Computed values

HfBaF6 (space group Fm-3m, cubic) by r2SCAN meta-GGA → volume per atom 24 Å³/atom
ilmenite-type NbNaO3 by r²SCANh → volume per atom 13 Å³/atom [measured: volume 12.83 Å³/atom (diffraction)]
CuLiO2 (space group Imm2, orthorhombic) by r²SCAN+rVV10 → computed band-gap energy 0.6 eV
NpK2RbO4 (space group P4/mmm, tetragonal) by r2SCAN meta-GGA (remark: the magnetic order is undecided) → net spin moment 0.0 Bohr magnetons per atom
La2SeS2 (space group Pnma, orthorhombic) by HSE06 hybrid DFT → volume per atom 26 Å³/atom
Mg3P2 (space group P-3m1, trigonal) by an optimally tuned hybrid → computed band-gap energy 2.0 eV [measured: Mg3P2 (Ia-3): band gap 1.6 eV (approximate value)]
NSe2Cl3 (space group P2_1/c, monoclinic) by r²SCAN+D4 → ρ_calc 3.04 g/cc, E_hull (compound itself excluded from the hull) 263 meV per atom
Zn2AgBS4 (space group P-42m, tetragonal) by r²SCANh → computed minimum direct band gap 2.36 eV, ρ_calc 4.35 g/cc
MoVCrO6 (space group P4_2nm, tetragonal) by r2SCAN meta-GGA → ρ_calc 5.30 g/cc, E_hull (compound itself excluded from the hull) 15 meV per atom, E_coh per atom 5.79 eV atom⁻¹, DOS at the Fermi level 0.35 per eV per atom
GaPtGd (space group Pnma, orthorhombic) by r2SCAN meta-GGA → net spin moment 0.0 Bohr magnetons per atom
Ir2Ba3O9 (space group R-3m, rhombohedral) by r2SCAN meta-GGA → maximum local magnetic moment 0.92 Bohr magnetons, μ_0M_s 0.00 T, energy of the lowest non-ferromagnetic order relative to the ferromagnetic state -139 meV per magnetic atom
Hg2CdTe3 (space group Cmc21) by r²SCAN+rVV10 → ρ_calc 7.14 g/cc, E_hull (compound itself excluded from the hull) 10 meV per atom, E_coh per atom 1.99 eV atom⁻¹
CsPaS3 (space group Pnma) by HSE06 hybrid DFT → computed band-gap energy 2.8 eV
SrTa4O11 (space group P6322) by HSE06 hybrid DFT → volume per atom 13 Å³/atom [measured: volume 13.05 Å³/atom (295 K, diffraction)]
Bi2WO6 (space group Aea2) by GGA-PBE → ρ_calc 8.80 g/cc, E_hull (compound itself excluded from the hull) -32 meV per atom, E_coh per atom 5.28 eV atom⁻¹ [measured: Bi2WO6 (Pca21): density 9.5 g/cm³]
MnPbCl6 (space group R-3, rhombohedral) by r²SCAN+U → net spin moment 0.0 Bohr magnetons per atom